First-principles data

With r²SCAN+U, we obtain for monoclinic VBaCl3 in P2_1/m, #11 a cell volume per atom of 25.9 Å³/atom.
Calculations on orthorhombic PdY2Ge6 in Amm2, #38 with r2SCAN meta-GGA yield a ΔHf of -0.53 eV atom⁻¹.
Calculations on tetragonal VGa2La2O7Br in P4bm, #100 with r²SCAN+U yield a max. atomic moment of 1.44 Bohr magnetons, a magnetisation μ0M of 0.00 T and a FM stabilisation energy against the most favourable competing order of -4 meV per magnetic atom.
With r²SCAN+rVV10, we obtain for monoclinic MnFeO4H in Pc, #7 a bulk elastic modulus of 198 GPa.
With r2SCAN meta-GGA, we obtain for YRuSi in P4/nmm (no spin) a shear modulus μ of 65 GPa and an E of 163 GPa.
Calculations on HeCs2SiF6 in I4/mmm with r²SCAN0 yield a magnetic moment of 0.00 μB per atom.
Calculations on tetragonal SrSbSe2F in P4/nmm, #129 with rev-vdW-DF2 yield an E_exf per unit area of 30.8 meV/Å², a single-layer E_vac − E_VBM (E_vac − EF for a metal) of 5.08 eV, an isolated-layer net areal moment density m/A of 0 μB per nm², a computed difference between the minimum direct gap and the fundamental band gap of the freestanding monolayer of 0.00 eV and a computed band gap increase from bulk to freestanding monolayer of 0.08 eV.
Calculations on ThNF in R-3m with r²SCAN+rVV10 yield a shear modulus μ of 68 GPa and an E of 179 GPa.
Calculations on monoclinic MnK4O3I2 in P2_1/m, #11 with r²SCAN+rVV10 yield a ΔHf of -1.85 eV atom⁻¹.
With r²SCAN+rVV10, we obtain for Rb2Sn2O5 in C2/m a ΔHf of -1.73 eV atom⁻¹.
With r2SCAN meta-GGA, we obtain for tetragonal Mo2Nb3GdH4 in P4/mmm, #123 a shear modulus μ of 58 GPa and an E of 157 GPa.
With r2SCAN meta-GGA, we obtain for trigonal AcEuO2Se in P3m1, #156 a density ρ of 7.76 g/cm3, a crystal binding energy relative to isolated atoms of 5.80 eV atom⁻¹ and a density of states at the Fermi energy of 0.63 per eV per atom.
With DFT (PBE), we obtain for monoclinic HfEu2O4 in P2_1/c, #14 a ΔHf of -3.12 eV atom⁻¹.
Measurements on MnS (F-43m) find a volume of 21.95 Å³/atom (diffraction). With r2SCAN meta-GGA, we obtain for tetragonal MnS in I4/mmm, #139 a cell volume per atom of 27.4 Å³/atom.
Calculations on hexagonal AuYSb in P6_3/mmc, #194 with r2SCAN meta-GGA yield a cell volume per atom of 24.6 Å³/atom.
With DFT (PBE), we obtain for trigonal K3Cs3As2 in P3m1, #156 a ΔHf of -0.30 eV atom⁻¹.